DFT results

- IrAl3 (P2/c): HISS computed E_gap 0.00 eV
- Hf₈Fe₃Ni (P422, tetragonal): GGA-PBEsol (remark: without LO-TO splitting) highest phonon wavenumber at q = 0 (without LO–TO splitting) 280 cm^-1
- Ge₅Si₃C₆ (Cm, monoclinic): PET-MAD-S 1.6 (machine-learned potential) bulk modulus B 154 GPa
- K2NiF4-type dicalcium silicate, under biaxial strain of +1% in the (100) plane: r²SCAN lowest zone-centre optic mode frequency (negative when imaginary) 196.1 cm^-1, mean high-frequency relative permittivity 3.497, directionally averaged long-wavelength refractive index 1.870 [experiment: unstrained Ca2SiO4 (β (larnite), P21/c): refractive index = 1.715 (at 589 nm)]
- Pb₂HfSe₄ (I4/mmm, tetragonal): r²SCAN calculated density 7.434 g/cc, mean distance to the closest neighbouring atom 2.675 Å, a-axis length 5.136 Å, c-axis lattice parameter 15.39 Å, mean distance d_avg of the 9 nearest atoms from the Pb site 3.443 Å
- CuC2As3 (Cmcm): rVV10 N(E) within ~0.4 eV of E_F 0.342 states/eV per atom
- A15 V₃Au, (110) biaxial strain, ε_∥ = +1.6%, ε_⊥ = 0: r²SCAN mean distance to the closest neighbouring atom 2.509 Å, shortest bond length from V to its first coordination sphere 2.428 Å, maximum distance from V to its first-shell neighbors 3.014 Å
- zinc-blende LiF (F-43m): HSE06+BSE E_b^exc of the direct-exciton ground state 2.223 eV, lowest optically allowed excitonic transition energy 7.803 eV, n at 589 nm including e–h interaction 1.423 [experiment: LiF (Fm-3m): exciton binding = 1.6 eV (an estimate from experimental data aided by calculation), refractive index = 1.39 (visible spectrum)]
- GeSiO4 (Cmmm), at 6 GPa: HSE computed E_gap 5.57 eV
- TaMoAuPt (Pmmm, orthorhombic): HSE (remark: without LO-TO splitting) highest phonon wavenumber at q = 0 (without LO–TO splitting) 212 cm^-1
- InGa₂BSb₄ (Pm, monoclinic): WC (remark: doubtful: the average over energy may be far from the value at the Fermi level itself, and can even change the other way) N(E) within ~0.2 eV of E_F 0.047 states/eV per atom
- Co₂PtNiAlSi (I2₁2₁2₁, orthorhombic), (100) biaxial strain, ε_∥ = -1.5%, ε_⊥ = 0: SG4 N(E) within ~0.4 eV of E_F 0.950 states/eV per atom, strain-induced change in total energy 7.944 meV atom⁻¹, average in-plane stress (σ_xx + σ_yy)/2 (tensile > 0) -6.516 GPa